compound	space group	method	remark	ΔE<sub>f</sub> [eV/atom]	experimental value
In<sub>4</sub>GaN<sub>4</sub>Sb	R3m	r2SCAN+D3(BJ)	-	-0.09	-
BaNi<sub>2</sub>Ti<sub>2</sub>O<sub>7</sub>	I4/mmm	PBEsol	not the ground state	-2.28	-
Ga2Al2P3Bi	P3m1	AM05	doubtful: it includes the strain energy of another functional's geometry	-0.25	-
TiNb<sub>2</sub>TaC<sub>4</sub>	Pmmm	LDA	doubtful: it includes the strain energy of another functional's geometry	-0.75	-
WV<sub>2</sub>SiC<sub>4</sub>	P3m1	LDA	doubtful: it includes the strain energy of another functional's geometry	0.20	-
SrPdH<sub>4</sub>	Immm	PET-OMAD-S (machine-learned potential)	-	-0.42	-
BaSeBr	Immm	r2SCAN+rVV10	doubtful: it includes the strain energy of another functional's geometry	-2.17	-
InPS	P2<sub>1</sub>/m	LDA	-	-0.36	-
Sc2Cu3RhSi4	C222	r2SCAN	-	-0.65	-
Mg<sub>3</sub>Hf<sub>2</sub>TiZr<sub>3</sub>Pd<sub>3</sub>	Cmm2	r2SCAN	-	-0.39	-
Ru<sub>4</sub>PdSi<sub>5</sub>	P4/mmm	r2SCAN+SOC	-	-0.53	-
HfNbC	R3m	PET-OMAD-S (machine-learned potential)	-	-0.61	-
Ru<sub>2</sub>AlSi<sub>2</sub>	P-3m1	PBEsol	-	-0.44	-
tetragonal CsN3	I4/mcm	vdW-DF-cx	-	-0.46	formation enthalpy -20 kJ/mol (tetragonal)
BaFeAsO<sub>6</sub>	P312	PBEsol	not the ground state	-1.76	-
YMg<sub>2</sub>Si<sub>2</sub>	C2/m	r2SCAN	-	-0.41	-
Ca<sub>3</sub>NP	P6<sub>3</sub>/mmc	PBEsol	-	-1.00	-
Ta<sub>5</sub>Sn	Cmmm	r2SCAN+SOC	-	-0.05	-
MoCuZn<sub>2</sub>	P4/mmm	r2SCAN+SOC	-	-0.01	-
In<sub>2</sub>PSb	I-42d	PBEsol+D3(BJ)	doubtful: it includes the strain energy of another functional's geometry	-0.05	-
Lu<sub>2</sub>TeS	R-3m	r2SCAN+rVV10+SOC	-	-1.75	-
Ag<sub>2</sub>HgSiS<sub>4</sub>	I-42m	PBEsol	-	-0.36	-
KBiHf<sub>2</sub>O<sub>6</sub>	P4mm	PBEsol	-	-2.68	-
Cd<sub>3</sub>HgZn<sub>2</sub>Te<sub>6</sub>	Cm	HSE06	-	-0.54	-
Cu2HgIn2Se3S2	Cm	r2SCAN	-	-0.52	-
ZrW<sub>2</sub>O<sub>8</sub>	P-3m1	MS-B86bl	doubtful: it includes the strain energy of another functional's geometry	-2.32	-
PdAu2In	I-4m2	PET-OMAD-S (machine-learned potential)	-	-0.29	-
Ti<sub>2</sub>V<sub>2</sub>NiZn	I-4m2	LDA	doubtful: it includes the strain energy of another functional's geometry	-0.06	-
Li<sub>2</sub>SnI<sub>6</sub>	R-3	vdW-DF3-opt2	-	-1.05	-
Bi<sub>2</sub>Te<sub>2</sub>Se	P2<sub>1</sub>/m	HSE06	doubtful: it includes the strain energy of another functional's geometry	-0.23	Bi2Te2Se (R-3m): formation enthalpy -101.6 kJ/mol (powder, 298 K, EMF of concentration cells)
Ag2GeTe3	Imm2	HSE06	-	-0.14	-
MoWPt<sub>8</sub>	P4/m	r2SCAN	-	-0.28	-